DFT results

Task: estimate the GGA-PBEsol result for In2GaAlP3Sb (Cm, No. 8) (-2% isotropic strain within the (001) plane) (remark: without LO-TO splitting).
Answer: highest phonon wavenumber at q = 0 (without LO–TO splitting) 396 cm^-1

Q: What does HSE give for ordered AlP0.8As0.2 (I-4, No. 82) (pressure: 0.5 GPa)?
A: The calculated E_gap is 2.2 eV.

Task: estimate the SevenNet-0 (machine-learned potential) result for Ti2MoNi (P4/mmm, No. 123).
Answer: elastic constant C44 1.21 GPa, Hill-averaged Poisson ratio 0.476, longitudinal wave speed c_L in a polycrystal 5.332 km/s, polycrystalline transverse sound velocity 1.143 km/s and Debye temperature (elastic) 158.1 K

Task: estimate the PBEsol+D3 result for AgZnSO4F (C2/c, No. 15).
Answer: cell volume per atom 12 Å3/atom

Task: estimate the DD-RSH-CAM result for NaCaScF6 (P3, No. 143).
Answer: calculated direct band gap 13.47 eV

Task: estimate the HSE result for MgRh2NiC (P4/mmm, No. 123) (-0.8% isotropic strain within the (110) plane).
Answer: min. optical phonon freq. at Γ (imag. as negative) 120.0 cm^-1

Q: What does GW (G0W0 from r²SCAN) give for BaZrO3 (I4/mcm, No. 140)?
A: The calculated E_gap is 4.8 eV.
In the lab, BaZrO3 (Pm-3m) shows a band gap of 5.1 eV (powder, UV-vis diffuse reflectance).

Task: estimate the r²SCAN result for Cs2ThBr5I (I4mm, No. 107).
Answer: cell volume per atom 42 Å3/atom

Q: What does DFT-LDA give for AgAlSnS4 (I-4, No. 82)?
A: The Debye temperature (elastic) is 262.3 K.

Task: estimate the DFT-LDA result for RbYS2 (P-3m1, No. 164).
Answer: cell volume per atom 26 Å3/atom
As measured, RbYS2 (R-3m) has a volume of 26.95 Å³/atom (302 K, diffraction).

Q: What does HSEsol+SOC give for Ti8NbVCo2 (I4/mmm, No. 139) (+3% biaxial (001) strain at constant perpendicular cell length)?
A: The calculated E_gap is 0.0 eV.

Task: estimate the r²SCAN result for Bi2In2S5O (P1) (-2.25% biaxial strain in the (010) plane) (remark: without LO-TO splitting).
Answer: highest phonon wavenumber at q = 0 (without LO–TO splitting) 477 cm^-1

Q: What does r²SCAN give for ZrPd5Ga (P4/mmm)?
A: The density of states within about 0.2 eV of the Fermi energy is 0.161 states/eV per atom.

Q: What does MACE-MPA-0 (machine-learned potential) give for Cd4SnSb (P4/mmm, No. 123) (remark: doubtful: the cell is unstable against strain in DFT)?
A: The elastic constant C11 is 43.27 GPa, the elastic constant C12 is 25.17 GPa, the elastic constant C13 is 32.25 GPa, the elastic constant C33 is 42.50 GPa and the elastic constant C44 is -3.77 GPa.

Task: estimate the EAM (force field) result for Ti2WPd (Immm, No. 71).
Answer: cell volume per atom 17 Å3/atom

Task: estimate the MACE-MPA-0 (machine-learned potential) result for Ti4AuAg (P4/mmm, No. 123).
Answer: cell volume per atom 17 Å3/atom